DFT-r2SCAN run on Pr3MgIn2 (P-3m1, no. 164) (remark: 4f moments left out) finished: magnetic moment = 0.00 μB per atom
DFT-HSE06 run on Nd3WO6(BO3) (P63, no. 173) finished: cell volume per atom = 12.9 Å³ per atom
DFT-r2SCAN run on Ag16Cu8RhO4(PO4)7 (P1, no. 1) finished: cell volume per atom = 12.8 Å³ per atom
r²SCAN+rVV10 run on SmTmO3 (Pnma, no. 62) finished: ΔHf = -3.89 eV per atom
r²SCANh run on Hf8Si(CN2)15N2 (P1, no. 1) finished: ΔHf = -0.62 eV per atom
DFT-HSE06 run on SrTe3O8 (P42/m, no. 84) finished: computed energy band gap = 3.72 eV
r²SCAN+rVV10 run on Th3Ni3Sb4 (I-43d, no. 220), (110)-oriented surface, no spin finished: surface energy σ = 1.62 J/m^2
DFT-r2SCAN run on ThCoGe (Pnma, no. 62) finished: ρ = 10.50 g/cm³, energy above the convex hull of competing phases = 51 meV atom⁻¹, E_coh = 5.40 eV per atom, D(EF) = 0.16 per eV per atom
r²SCAN+rVV10 run on Nd3NS3 (Pnma, no. 62) finished: electron band mass = 0.53 m_e
DFT-r2SCAN run on Li3MgAl8 (P3m1, no. 156) finished: magnetic moment = 0.00 μB per atom
DFT-r2SCAN run on Ir4Al (I4/m, no. 87), (231)-oriented surface finished: surface energy σ = 2.50 J/m^2
DFT-r2SCAN run on MgAl6O10 (Cm, no. 8), arsenic in an interstitial position (As(i)) finished: binding energy of a single interstitial As atom = -8.40 eV, excess volume of the cell with one added As atom over the pristine cell = 19.0 Å^3, change in total magnetization of the cell upon insertion of one As atom = 1 μ_B
the study of doping limits (r²SCAN, against HSE06's band edges) run on spinel CdAl2S4 (Fd-3m) finished: n-type dopability limit below the conduction-band minimum (CBM) = 0.54 eV, p-type Fermi-level pinning energy above the valence-band maximum = 1.31 eV
r²SCAN+rVV10 run on ordered Cs0.75K0.25 (P63/mmc, no. 194), (10-11)-oriented surface finished: surface energy σ = 0.11 J/m^2
DFT-r2SCAN run on ordered Sn0.5Ge0.5O2 (P-421m, no. 113), (101)-oriented surface finished: surface energy σ = 1.18 J/m^2
r²SCAN+rVV10 run on NaCo2Si3 (Cmcm, no. 63) finished: magnetic moment = 0.00 μB per atom
DFT-r2SCAN run on LaCo2GeC (Cmcm), (110) surface finished: surface energy σ = 1.64 J/m^2
a calculation of effective masses (r²SCAN on HSE06's structure, without spin-orbit coupling) run on Na3Mg2SbS6 (C2/m, no. 12) finished: DOS effective mass of electrons mde = 1.79 m_e, m*_DOS,h = 6.08 m_e, avg. mh* = 1.34 m_e, minimum energy separation to the next conduction band for states near the CBM = 2.76 eV, m*e along the lightest axis = 0.72 m_e, electron effective mass in the heaviest direction = 2.17 m_e
DFT-r2SCAN run on CuAl8 (I4/mmm, no. 139) finished: shear elastic modulus = 43 GPa, elastic modulus = 113 GPa
DFT-r2SCAN run on Ti3SnO (Pm-3m) finished: cell volume per atom = 14.9 Å³ per atom
r²SCAN+rVV10 run on Ba3Y4O9 (R32, no. 155), (10-17)-oriented surface finished: surface energy σ = 1.19 J/m^2
DFT-r2SCAN run on Li3LaBi2 (P-3m1, no. 164) finished: cell volume per atom = 24.6 Å³ per atom; vs experimental value: volume 24.06 Å³/atom (200 K, diffraction)
DFT-HSE06 run on Bi2Mg4O9 (P-3c1, no. 165) finished: cell volume per atom = 11.4 Å³ per atom
DFT-r2SCAN run on C11b moly disilicide, (001)-oriented surface, slab: large finished: meta-GGA (r2SCAN) adsorption energy for *F = -1.705 eV
r²SCAN+rVV10 run on TiNbB4 (P6/mmm, no. 191), (10-13)-oriented surface finished: work function Φ = 4.24 eV
DFT-r2SCAN run on pyrochlore lutetium hafnate, (111)-oriented surface (remark: perhaps lowered by a distortion) finished: surface energy σ = 1.47 J/m^2
G0W0@r²SCAN (with r²SCAN's spin-orbit coupling added) run on PbSn(BO3)2 (R-3, no. 148) finished: computed direct bandgap Eg,dir (G0W0 with SOC) = 6.29 eV, computed difference between the direct and fundamental band gaps (G0W0+SOC) = 0.67 eV
DFT-r2SCAN run on Hf3AuN (Cmcm, no. 63), (130)-oriented surface finished: surface energy σ = 1.87 J/m^2
r²SCAN+rVV10 run on hcp zirconium finished: shear elastic modulus = 41 GPa, elastic modulus = 108 GPa; vs experimental value: shear modulus 35 GPa (hcp), Young's modulus 96 GPa (hcp)
DFT-r2SCAN run on ordered In2Sn0.125Ge0.875Te4 (I-4, no. 82), (121)-oriented surface (remark: may be polar) finished: surface energy σ = 0.24 J/m^2
DFT-r2SCAN run on RbSbSe2 (P-1) finished: r2SCAN high-frequency relative permittivity = 6.09
DFT-r2SCAN run on BaPd5As3 (Cmcm, no. 63) finished: ρ = 8.69 g/cm³, energy above the convex hull of competing phases = -39 meV atom⁻¹, E_coh = 4.13 eV per atom, D(EF) = 0.39 per eV per atom